First-principles data

formula & symmetry & case & functional & remark & highest-frequency Γ mode without LO–TO splitting [cm-1] & experiment \\
\hline
tetragonal Cs$_2$BaCl$_4$ & I4/mmm & - & DFT-HSE06 & without LO-TO splitting & 217 & - \\
orthorhombic Mo$_2$SiGe$_3$ & Amm2 & - & PET-MAD-S 1.6 (machine-learned potential) & without LO-TO splitting & 319 & - \\
NiAs-type baria & P6$_3$/mmc & +2.4% [1$\bar{1}$00] uniaxial strain & DFT-PBEsol & without LO-TO splitting & 425 & unstrained BaO (Fm-3m): highest zone-centre phonon 146 cm⁻¹ (infrared TO mode) \\
tetragonal ZrRh$_2$Li & P4/mmm & under +2.4% shear between [110] and [001] & DFT-r2SCAN & without LO-TO splitting & 447 & - \\
triclinic SrLaZnNbO$_6$ & P1 & - & DFT-r2SCAN & doubtful; without LO-TO splitting & 770 & - \\
tetragonal RhPdZnAl & P4mm & +3% [110] uniaxial strain & PET-MAD-S 1.6 (machine-learned potential) & without LO-TO splitting & 324 & - \\
Nb5Ga & P2/m & +1.5% uniaxial strain along [100], other dimensions held & DFT-r2SCAN & without LO-TO splitting & 233 & - \\
Sc3Ir2In3 & P-62m & - & SevenNet-l3i5 (machine-learned potential) & without LO-TO splitting & 211 & - \\
Zr3SnO & Pm-3m & - & PET-OMat-S (machine-learned potential) & without LO-TO splitting & 440 & - \\
BaOsO3 & Pm-3m & at 8 GPa & DFT-r2SCAN & without LO-TO splitting & 619 & - \\
Nb3AlC2N2 & P3m1 & - & DFT-PBEsol & without LO-TO splitting & 687 & - \\
orthorhombic HfSc$_3$Co$_2$ & Fmm2 & - & DFT-r2SCAN & without LO-TO splitting & 237 & - \\